DFT results

evGW0@r2SCAN predicts that Br6CaGe (Fm-3m, No. 225) has a computed band gap of 2.39 eV.

PET-OMAD-S (machine-learned potential) gives B6Bi (R-3m) (remark: without LO-TO splitting) a top optical phonon of 967 cm-1.

mBEEF predicts that SnWS2Se2 (C2/m) has a density of states within about 0.2 eV of the Fermi level of 0.376 states/eV per atom.

PBEsol gives AgBi (P63/mmc, No. 194) a computed band gap of 0.00 eV. When AgBi (phase not stated) is measured, the band gap is 0 eV (a metal, no gap).

PBEsol predicts that HfIn2Rh4Si (P4/mmm, No. 123) has a density of states within about 0.2 eV of the Fermi level of 0.476 states/eV per atom, a shear modulus (Hill average) of 56.28 GPa, a Young's modulus (Hill average) of 154.3 GPa, an elastic constant C11 of 242.5 GPa, an elastic constant C12 of 178.3 GPa and an elastic constant C13 of 171.2 GPa.

PET-OMat-S (machine-learned potential) predicts that MnReV6 (Cmmm, No. 65) has a volume of 13.2 Å³/atom.

r2SCAN predicts that TiNiAl3 (P3m1) has a volume of 15.8 Å³/atom.

LDA (VWN) gives CeSF (P4/nmm) a density of states within about 0.2 eV of the Fermi level of 2.905 states/eV per atom, a spin polarisation near the Fermi level of 95.80 % and a largest spin moment on one atom of 0.860 μB.

r2SCAN predicts that ordered Ba0.5Ca0.5Zr0.5Ti0.5O3 (P4mm, No. 99) has a density of 5.046 g/cm³, a mean distance to the nearest neighbour of 2.093 Å, a lattice constant a of 4.015 Å, a lattice constant c of 8.419 Å and a mean distance from the Ca site to its 8 nearest neighbours of 2.669 Å.

r2SCAN+D3(BJ) predicts that TaSn3SSe7 (P3m1) (-1% biaxial strain in the (0001) plane) has a lattice constant a of 3.687 Å, a lattice constant c of 24.93 Å, a density of 6.348 g/cm³, a mean distance to the nearest neighbour of 2.647 Å, a shortest distance from Se to its first shell of neighbours of 2.629 Å and a longest distance from Se to its first shell of neighbours of 2.675 Å.

r2SCAN predicts that Al3CuNi2 (P3m1, No. 156) has an energy of formation of -0.21 eV/atom.

HSEsol predicts that Cu2As2O7 (C2/m) (+1.6% uniaxial strain along [001]) has a computed band gap of 3.01 eV.

TPSS predicts that CoMo4Rh (F-43m, No. 216) has a computed band gap of 0.00 eV.

LDA predicts that scandium fluoride (Pm-3m, No. 221) ([110] axis strained by -3%, remaining dimensions unchanged) has a computed band gap of 6.48 eV.

mBEEF gives Er2CCl2 (P-3m1) (remark: doubtful: it includes the strain energy of another functional's geometry) an energy of formation of -1.54 eV/atom.

PBEsol+DMFT gives NiGe3S2Te2 (R-3m) a largest lasting moment of a d shell in the paramagnet of 0.550 μB, a largest instantaneous moment of a d shell of 1.036 μB and a mass enhancement of the quasiparticles of 1.872.

PBEsol predicts that AsCsNaRb (P63mc, No. 186) has a volume of 37.0 Å³/atom.

rVV10 gives C28H20F4N6 (P21/m, No. 11) (at a pressure of 1.5 GPa) a lattice constant a of 6.340 Å, a lattice constant b of 22.84 Å, a lattice constant c of 7.985 Å, a density of 1.604 g/cm³, a mean distance to the nearest neighbour of 1.195 Å and a change in volume of -8.014 %. Measurements on C28H20F4N6 (P21/m) find a = 6.669, b = 22.884, c = 8.37 Å (single crystal, 300 K, single-crystal X-ray diffraction, on the paper's own axes).

r2SCAN-L gives dimanganese boride (Fddd, No. 70) a computed band gap of 0.00 eV. In the lab, Mn2B (phase not stated) shows a band gap of 0 eV (a metal, no gap).

PBEsol predicts that SrZrTeO6 (P312) (at 6 GPa) has a volume of 13.9 Å³/atom.

HSE06 predicts that ordered Zn0.5Cd0.5SiAs2 (I-4, No. 82) has a computed smallest direct gap of 1.708 eV.

DD-RSH-CAM predicts that N3PSi2 (P21, No. 4) has a computed band gap of 3.27 eV.

PBEsol predicts that Sr2InBi5 (I4/mmm) has an energy of formation of -0.48 eV/atom.

r2SCAN predicts that ordered HfIrCoIn0.5Ga0.5 (I-4, No. 82) (remark: doubtful: it includes the strain energy of another functional's geometry) has an energy of formation of -0.53 eV/atom.

LDA predicts that As4Ta3W (P-1, No. 2) has a density of states within about 0.4 eV of the Fermi level of 0.409 states/eV per atom.

PBEsol predicts that antiperovskite HLi3Se (+0.5% isotropic strain within the (111) plane) has an energy relative to the unstrained cell of 0.083 meV/atom and a mean in-plane stress, positive in tension of 0.528 GPa.

PET-OMAD-S (machine-learned potential) gives ordered ZrPtSn0.25Ge0.25Si0.5 (Pm, No. 6) (under uniaxial strain of -1.2% in the [001] direction) an energy relative to the unstrained cell of 1.428 meV/atom and a uniaxial stress, positive in tension of -1.982 GPa.

PBEsol predicts that SnSi4Ge4C (Cm) (+0.75% biaxial strain in the (100) plane) has a volume of 20.0 Å³/atom.

PBEsol gives BeLi2SiTe4 (P1, No. 1) an energy of formation of -0.36 eV/atom.

r2SCAN predicts that chalcopyrite magnesium silicon phosphide (I-42d, No. 122) has a volume of 20.8 Å³/atom. Experiment gives it a volume of 20.65 Å³/atom (diffraction).

r2SCAN+D3(BJ) gives HgSe2Te (C2/m, No. 12) a computed band gap of 0.60 eV.

N12 gives ScTaCoSi2 (C2/m) a density of states within about 0.2 eV of the Fermi level of 0.684 states/eV per atom.